GaPSe3Te in P1
functional: DFT-PBEsol
volume per atom: 26.9 Å³/atom

ScCuHfS4 in Imma, orthorhombic
functional: DFT-PBEsol
min. optical phonon freq. at Γ (imag. as negative): 62.32 cm⁻¹

GaAl2PAs2 in I-4m2, +2% uniaxial strain along [001]
functional: DFT-PBEsol
strain energy E_s: 2.098 meV per atom
applied uniaxial stress (σ > 0 for tension): 1.586 GPa

CsYSe2 in R3m, rhombohedral
functional: hybrid DFT (HSE06)
density ρ: 4.841 g/cm³
avg. NN distance r_NN: 3.062 Å
lattice parameter along the a axis: 4.230 Å
lattice parameter c: 25.22 Å
avg. NN distance at the Y site (6 neighbors): 2.895 Å

GaB3Sb2As2 in Cm
functional: DFT (r2SCAN)
formation enthalpy: 0.20 eV atom⁻¹

BaSe3 in Cmcm, orthorhombic
functional: DFT (r2SCAN)
hole conductivity effective mass (directional harmonic mean): 0.420 m_e

Cs3RbS2 in P-4m2, tetragonal, at a pressure of 1.5 GPa
functional: DFT (r2SCAN)
volume per atom: 40.5 Å³/atom

K3ZnF6 in P-1, triclinic
functional: PET-MAD-S 1.6 (machine-learned potential)
formation enthalpy: -2.65 eV atom⁻¹

Si4GeSn3 in Pmm2, orthorhombic, at a pressure of 1 GPa
functional: DFT (r2SCAN)
min. optical phonon freq. at Γ (imag. as negative): 67.80 cm⁻¹

YHfN2 in R-3m, rhombohedral
functional: DFT (r2SCAN)
remark: without LO-TO splitting
ω_max(Γ): 561 cm⁻¹

TiN in Pm-3m, cubic
functional: DFT (LDA)
volume per atom: 11.1 Å³/atom
experiment: TiN (Fm-3m): volume = 9.51 Å³/atom (diffraction)

MoNi2Cu in P4/mmm, tetragonal, in the unit cell of MoPt2Cu
functional: WC
remark: doubtful
mean magnitude of the group velocity on the Fermi surface: 3.276 10⁵ m/s

Tl2HfZrS4Cl2 in Pm, monoclinic
functional: HISS
remark: doubtful
CBM effective mass: 0.90 m_e

RbCdBiF6 in P312, trigonal
functional: DFT (r2SCAN)
remark: doubtful: two programs disagree under PBEsol
lattice parameter c: 5.700 Å

Ca2NbO3 in C2/m, monoclinic
functional: DFT (r2SCAN)
Hill-averaged shear modulus G_H: 79.28 GPa
Young's modulus E in the Hill approximation: 204.4 GPa
maximum zone-centre vibrational frequency of the computational cell: 523.2 cm⁻¹
Hill-averaged Poisson ratio: 0.289
longitudinal wave velocity of the polycrystalline aggregate: 7.348 km/s
S-wave velocity of the polycrystalline material: 4.001 km/s

NbP2 in C2/m, monoclinic
functional: DFT (r2SCAN)
shortest P–neighbor distance in the first coordination shell: 2.199 Å
maximum distance from P to its first-shell neighbors: 2.898 Å

Mg3SnTe4 in P4/mmm, tetragonal
functional: hybrid DFT (HSE06)
elastic constant C44: 24.95 GPa
Hill-averaged Poisson ratio: 0.244
longitudinal wave velocity of the polycrystalline aggregate: 4.100 km/s
S-wave velocity of the polycrystalline material: 2.385 km/s
Debye temperature (elastic): 260.2 K

KLiB2O4 in I-4, tetragonal
functional: DFT (r2SCAN)
hole conductivity effective mass (directional harmonic mean): 2.094 m_e
maximum zone-centre vibrational frequency of the computational cell: 986.4 cm⁻¹

tetragonal GeO2, +1% uniaxial deformation along [001]
functional: GW (G0W0 from HSE06)
computed band gap: 4.62 eV
experiment: unstrained GeO2 (rutile, P42/mnm): band gap = 4.68 eV (10 K, optical absorption)

NaLiSe in P4/nmm, tetragonal
functional: PET-OMat-S (machine-learned potential)
elastic constant C44: 20.73 GPa
Hill-averaged Poisson ratio: 0.220
longitudinal wave velocity of the polycrystalline aggregate: 4.332 km/s
S-wave velocity of the polycrystalline material: 2.596 km/s
Debye temperature (elastic): 313.2 K

InSn in P63/mmc, hexagonal
functional: optB86b-vdW
near-Fermi-level density of states (DOS, window half-width ≈ 0.2 eV): 0.532 states/eV per atom

CdZn2In2O6 in R3m, at 5 GPa
functional: r2SCAN+rVV10
volume per atom: 12.9 Å³/atom

YScF6 in Fm-3m, cubic
functional: DFT-PBEsol
remark: doubtful
CBM effective mass: 1.91 m_e

PtCuAl2 in P-6m2, hexagonal
functional: r2SCAN+rVV10
ρ_0λ along c: 9.990 10⁻¹⁶ Ω m²

PtNi3Si2 in P4mm, tetragonal
functional: DFT-PBEsol
elastic constant C33: 391.3 GPa
elastic constant C44: 54.17 GPa
direction-averaged ω_p: 3.420 eV
ab-plane unscreened plasma frequency: 3.611 eV
intraband plasma energy for polarisation parallel to the c axis: 3.002 eV
directionally averaged resistivity–mean free path product: 25.28 10⁻¹⁶ Ω m²

CaPbSe2 in R-3m
functional: DFT-PBEsol
compression modulus: 53 GPa

FeCoS2 in P-4m2
functional: DFT (LDA)
computed band gap: 0.00 eV

Rb4LiI5 in R-3m
functional: MACE-MPA-0 (machine-learned potential)
compression modulus: 13 GPa

Ba2RuInO6 in Fm-3m, cubic, ε_biax = +1% in the (111) plane
functional: DFT (r2SCAN)
remark: not the ground state
computed band gap: 1.11 eV

V6CuPd in Pm-3, cubic
functional: DFT-PBEsol
near-Fermi-level density of states (DOS, window half-width ≈ 0.2 eV): 1.497 states/eV per atom
Hill-averaged shear modulus G_H: 90.09 GPa
Young's modulus E in the Hill approximation: 236.1 GPa
elastic constant C11: 380.7 GPa
elastic constant C12: 121.0 GPa
elastic constant C44: 70.29 GPa

Pb4Hg2Se4TeS in Cm, monoclinic
functional: optB88-vdW
volume per atom: 35.6 Å³/atom

In2Ga2AlP5 in I-4m2, tetragonal
functional: HLE17
hole conductivity effective mass (directional harmonic mean): 0.272 m_e